DFT results

compound & space group & method & highest magnetic moment on any atom [μ_B] & μ0M [T] & E(lowest non-FM order) − E(FM) [meV per magnetic atom] & experiment \\
\hline
Fe2SbO6 & P42/mnm & r2SCAN+U & 3.83 & 0.00 & -16 & - \\
yavapaiite-type BaMo(PO4)2 & - & r2SCAN+rVV10 & 1.06 & 0.00 & -7 & ordered moment 1.42 μB (for Mo, with a calculated covalent form factor, at 1.5 K, by neutron diffraction, on a powder) \\